Simulation summary

compound; symmetry; case; method; remark; result; measured
HfO4Zr; P-4m2; -; PBEsol; -; computed band gap 4.18 eV; -
Ba2O6ScTa; P4/mmm; -; PBE0; -; computed smallest direct gap 3.274 eV; Ba2O6ScTa (Fm-3m): band gap 4.66 eV (powder, diffuse reflectance)
GeO8SiSn2; P2/m; +1.5% equibiaxial strain in (001); PBEsol; -; "lattice constant a 4.613 Å; lattice constant b 3.054 Å; lattice constant c 8.950 Å; density 6.141 g/cm³; mean distance to the nearest neighbour 1.890 Å; shortest distance from O to its first shell of neighbours 1.753 Å"; -
Ag2NbO6Ta; R3; -1% equibiaxial strain in (0001); HSE06@PBE; -; computed smallest direct gap 3.921 eV; -
Sb2Se2Te; -; 2D form; LDA; doubtful; ionization energy 5.60 eV; -
Te2W; -; 2D form, uniaxial strain of +1% in the sheet plane, transverse to the shortest primitive vector; MACE-MPA-0 (machine-learned potential); -; "energy relative to the unstrained cell 0.997 meV/atom; uniaxial stress, positive in tension 0.859 N/m"; -
HfO8Si2Sn; Cmmm; in the unit cell of SnGeSi2O8; HSEsol; -; computed band gap 5.13 eV; -
In4Te2SeS; Cm; -; PBE+D3(BJ); -; mean electron mass 0.08 m_e; -
Si5Ge3; P-43m; -3% biaxial strain in the (110) plane; PBEsol; -; volume 20.1 Å³/atom; -
Si7Sn; Amm2; +1% equibiaxial strain in (001); GFN1-xTB (tight binding); -; lowest optical phonon at the zone centre (negative if imaginary) 47.75 cm⁻¹; -
BN2Na3; P21/c; -0.8% equibiaxial strain in (100); HSE06@PBE; -; computed band gap 2.93 eV; -
NbMo3N4; P63mc; at 5 GPa; WC; -; density of states within about 0.4 eV of the Fermi level 0.441 states/eV per atom; -
SiGe2C; P-4m2; +1% uniaxial strain along [100]; optB88-vdW; -; volume 17.2 Å³/atom; -
MoN2W; P-3m1; +0.8% equibiaxial strain in (0001); PET-OMat-S (machine-learned potential); -; volume 10.2 Å³/atom; -
cubic O3SrTi; -; +2% strain along the [001] axis, no transverse cell relaxation; PBE; -; lowest optical phonon at the zone centre (negative if imaginary) -213.0 cm⁻¹; -
AgBr6CsInRb; F-43m; -; PBE; doubtful: it includes the strain energy of another functional's geometry; energy of formation -1.22 eV/atom; -
GaInO3; R32; -1.5% uniaxial strain along [0001]; MACE-MPA-0+D3(BJ) (machine-learned potential); -; "energy relative to the unstrained cell 1.543 meV/atom; uniaxial stress, positive in tension -2.868 GPa"; -
Si2TaZr; R-3m; +2% equibiaxial strain in (0001); PBEsol; -; "density of states at the Fermi level 0.553 states/eV per atom; energy relative to the unstrained cell 4.292 meV/atom; mean in-plane stress, positive in tension 2.023 GPa"; -
Pt3NiAl4; R3; +0.5% biaxial strain in the (0001) plane; PBEsol; -; lowest optical phonon at the zone centre (negative if imaginary) 96.11 cm⁻¹; -
C5GeSi4; I-4m2; -; LDA; -; hole mass (harmonic mean over directions) 0.471 m_e; -
InNa2Pb; F-43m; -; LDA; -; computed band gap 0.00 eV; -
AlGaLa2Ni8; P-6m2; -; PBE; doubtful: the average over energy may be far from the value at the Fermi level itself, and can even change the other way; density of states within about 0.4 eV of the Fermi level 0.678 states/eV per atom; -
S2Si; P21/c; +0.5% equibiaxial strain in (100); PBE+D3(BJ); -; "energy relative to the unstrained cell 0.223 meV/atom; mean in-plane stress, positive in tension 0.316 GPa"; -
Al2Cu5Rh; R-3m; -; PBEsol; -; volume 12.4 Å³/atom; -
F10HfPb3; Pmmm; -; PET-MAD-S 1.6 (machine-learned potential); -; lowest optical phonon at the zone centre (negative if imaginary) -110.4 cm⁻¹; -
CdS3Zn2; I-4m2; -; PBE0@PBE; -; computed band gap 3.28 eV; -
MoOsTa2; Fm-3m; +3% equibiaxial strain in (001); PBEsol; -; computed band gap 0.00 eV; -
AlGaN2; P3m1; +0.5% equibiaxial strain in (0001); HSE06@PBE; -; computed smallest direct gap 4.160 eV; -
CdGe2O6Zn; R3; -; PBEsol; -; "density 6.516 g/cm³; mean distance to the nearest neighbour 1.931 Å; lattice constant a 5.071 Å; lattice constant c 14.39 Å; mean distance from the Ge site to its 6 nearest neighbours 1.919 Å"; -
HfO8Si3; P-4; -; PBE; -; volume 18.7 Å³/atom; -
GeHfO4; Pmn21; -; MACE-MPA-0 (machine-learned potential); -; "shear modulus (Hill average) 29.12 GPa; Young's modulus (Hill average) 80.80 GPa; Poisson's ratio (Hill average) 0.387; longitudinal speed of sound in a polycrystal 5.757 km/s; transverse speed of sound in a polycrystal 2.469 km/s; elastic Debye temperature 315.5 K"; -
AgBr4Cu3; P-43m; -2% equibiaxial strain in (001); GFN1-xTB (tight binding); -; volume 25.8 Å³/atom; -